formula & space group & system & experiment & functional & result \\
\hline
Zr3MnO & Cmcm & - & - & DFT-PBEsol & formation energy -1.2 eV per atom \\
Zr4MoHfN6 & Pm & +1.2% uniaxial strain parallel to [001] & - & MACE-MPA-0 (machine-learned potential) & volume 12 Å³ per atom \\
SnCuSb & P3m1 & - & - & DFT-HSE06 & density of states within about 0.2 eV of the Fermi level 0.352 states/eV per atom; mean Fermi velocity 12.06 10⁵ m/s \\
C2N2S & Cmce & - & C2N2S (Pbca): volume = 18.88 Å³/atom (diffraction) & r2SCAN+D3(BJ) & volume 19 Å³ per atom \\
2H-niobium disulfide & P63/mmc & - & - & DFT (LDA) & volume 18 Å³ per atom \\
Tl2NiCl5 & I4mm & - & - & DFT-r2SCAN & elastic constant C33 22.73 GPa; elastic constant C44 0.97 GPa; largest spin moment on one atom 0.852 μB \\
ordered Mg0.5Hg0.25Zn0.25Se & R3m & lattice fixed to that of Mg2HgZnS4 & - & HLE17 & computed band gap 1.8 eV \\
HfRu2Ge2 & I4/mmm & - & - & DFT-HSE06 & density of states within about 0.2 eV of the Fermi level 0.237 states/eV per atom \\
In2Ni3Te2 & C2/m & lattice fixed to that of Ni3Bi2Te2 & - & DFT-r2SCAN & computed band gap 0.0 eV \\
SnAl2MnO6 & R3 & - & - & DFT-r2SCAN & net magnetic moment 0.5 μB per atom \\
InGa2ZnBa & I-4m2 & lattice fixed to that of BaZnGa2Al & - & DFT-r2SCAN & density of states within about 0.2 eV of the Fermi level 0.269 states/eV per atom \\
Sr2AuO2I & R-3m & - & - & DFT-r2SCAN & shear modulus (Hill average) 18.17 GPa; Young's modulus (Hill average) 48.52 GPa; elastic constant C11 81.54 GPa; elastic constant C12 40.83 GPa; elastic constant C13 28.71 GPa \\
USrBa2O6 & R-3 & - & - & DFT-r2SCAN & static dielectric constant 21 \\
Ti2W2Co2NiPt & Cmmm & -1% biaxial strain in the (001) plane & - & DFT-HSE06 & computed band gap 0.0 eV \\
HfAl2PbO6 & Amm2 & - & - & DFT-PBEsol & transverse speed of sound in a polycrystal 3.130 km/s; elastic Debye temperature 465.8 K \\
K2ZnCl2Br2 & I4/mmm & - & - & LDA+U & computed smallest direct gap 3.212 eV \\